Computed values

GaN (#187) by DFT-PBEsol => density of states within about 0.2 eV of the Fermi level 0.265 states/eV per atom, mean Fermi velocity 5.022 10⁵ m/s, energy relative to the wurtzite structure 926.6 meV/atom
AuIn2Sn2 (#107) by DFT-PBEsol => density of states within about 0.2 eV of the Fermi level 0.453 states/eV per atom, shear modulus (Hill average) 7.71 GPa, Young's modulus (Hill average) 22.14 GPa, Poisson's ratio (Hill average) 0.435, longitudinal speed of sound in a polycrystal 2.715 km/s, transverse speed of sound in a polycrystal 0.919 km/s
Ni4BC (I422) by LDA (VWN) => density of states within about 0.2 eV of the Fermi level 0.540 states/eV per atom
hcp Hf by PBEsol+SOC => density of states within about 0.2 eV of the Fermi level 0.826 states/eV per atom, mean Fermi velocity 3.569 10⁵ m/s
half-Heusler ErNiSb, (001) plane strained biaxially by -1.5% by DFT-r2SCAN (remark: doubtful) => density of states within about 0.2 eV of the Fermi level 0.298 states/eV per atom, spin polarisation near the Fermi level -81.05 %
Sr2ZrRuO6 (P4/mmm) by DFT-r2SCAN => density of states within about 0.2 eV of the Fermi level 0.210 states/eV per atom, spin polarisation near the Fermi level -85.11 %, largest spin moment on one atom 1.573 μB
SnSi7 (P3m1) by DFT-r2SCAN => density of states within about 0.2 eV of the Fermi level 0.059 states/eV per atom
Ir5Ge2Si3 (#123) by DFT-PBE (remark: doubtful) => density of states within about 0.2 eV of the Fermi level 0.458 states/eV per atom
Sr3Fe2O5 (#71), (001) plane strained biaxially by +0.5% by DFT-PBEsol => density of states within about 0.2 eV of the Fermi level 0.502 states/eV per atom, spin polarisation near the Fermi level -70.69 %, largest spin moment on one atom 2.127 μB, mean in-plane stress, positive in tension 1.147 GPa [measured: unstrained Sr3Fe2O5 (Immm): ordered moment 2.76 μB (for Fe, 1.4 K, neutron powder diffraction)]
hcp Ir, (0001) plane strained biaxially by -1% by DFT-PBE => density of states within about 0.2 eV of the Fermi level 1.215 states/eV per atom, mean Fermi velocity 5.432 10⁵ m/s, energy relative to the unstrained cell 5.394 meV/atom, mean in-plane stress, positive in tension -6.020 GPa
Co (Fm-3m) by DFT-PBE => density of states within about 0.2 eV of the Fermi level 1.192 states/eV per atom, mean Fermi velocity 3.679 10⁵ m/s, spin polarisation near the Fermi level -74.43 %, shear modulus (Hill average) 98.67 GPa, Young's modulus (Hill average) 254.9 GPa, elastic constant C11 282.4 GPa [measured: Young's modulus 199.7 GPa (β (fcc), 298 K), C11 225 GPa (298 K); Co (P63/mmc): shear modulus 76.532 GPa]
Ta2AsP (Imm2), -3% biaxial strain in the (001) plane by DFT-PBEsol => density of states within about 0.2 eV of the Fermi level 0.132 states/eV per atom, energy relative to the unstrained cell 35.60 meV/atom, mean in-plane stress, positive in tension -11.78 GPa
hcp Ni by DFT-r2SCAN => density of states within about 0.2 eV of the Fermi level 1.508 states/eV per atom, mean Fermi velocity 2.586 10⁵ m/s, spin polarisation near the Fermi level -80.61 %, shear modulus (Hill average) 87.84 GPa, Young's modulus (Hill average) 231.3 GPa, largest spin moment on one atom 0.696 μB [measured: Ni (Fm-3m): shear modulus 80 GPa, Young's modulus 207 GPa, ordered moment 0.6 μB (for Ni, reduced to saturation at 0 K)]
Sn2PbSi5 (#6) by optB86b-vdW (remark: doubtful) => density of states within about 0.2 eV of the Fermi level 0.034 states/eV per atom
Pd4Pt2Si3 (#38), at the lattice parameters of Pd4Ni2Si3 by DFT (LDA) => density of states within about 0.2 eV of the Fermi level 0.170 states/eV per atom
ErYZnCd (#216) by DFT-PBEsol => density of states within about 0.2 eV of the Fermi level 1.807 states/eV per atom, mean Fermi velocity 1.594 10⁵ m/s, spin polarisation near the Fermi level -57.58 %, largest spin moment on one atom 2.443 μB
MgY2NiAu (#65) by DFT (LDA) => density of states within about 0.2 eV of the Fermi level 0.740 states/eV per atom
Ru5Ni (#187) by TPSS => density of states within about 0.2 eV of the Fermi level 0.966 states/eV per atom
CaCu5-type YCu5 (P6/mmm), -1% biaxial strain in the (0001) plane by optB88-vdW (remark: doubtful: the average over energy may be far from the value at the Fermi level itself, and can even change the other way) => density of states within about 0.2 eV of the Fermi level 0.514 states/eV per atom
GeS (#194) by r2SCAN+rVV10 => density of states within about 0.2 eV of the Fermi level 0.115 states/eV per atom
SnSb (#123), uniaxial ε_[110] = +1.5%, ε⊥ = 0 by PBE+D3(BJ) => density of states within about 0.2 eV of the Fermi level 0.551 states/eV per atom, uniaxial stress, positive in tension 1.287 GPa
NbWTe4, 2D sheet, +0.75% in-plane uniaxial strain perpendicular to the shortest lattice vector by PW91 => density of states within about 0.2 eV of the Fermi level 0.658 states/eV per atom
Ti2Ag (#139) by rev-vdW-DF2 => density of states within about 0.2 eV of the Fermi level 0.750 states/eV per atom, mean Fermi velocity 3.243 10⁵ m/s
Cu4Ti3Al (#229) by DFT (LDA) => density of states within about 0.2 eV of the Fermi level 0.899 states/eV per atom